First-principles data

When C49 HfSi2 (space group Cmcm) is calculated with LDA, the V/N is 15.6 Å3/atom. Experiment gives HfSi2 (Cmcm) a volume of 16.23 Å³/atom (diffraction). We ran r2SCAN+rVV10 on Mo (at 20 gigapascals) and found that its V/N is 14.6 Å3/atom. In the lab, Mo (Im-3m) at ambient pressure shows a volume of 15.59 Å³/atom (diffraction). We ran rev-vdW-DF2 on GeSe2 (space group Pa-3) and found that its V/N is 25.2 Å3/atom. When Mo3WSe8 (space group Pmm2) is calculated with PBE+D3(BJ), the V/N is 19.7 Å3/atom.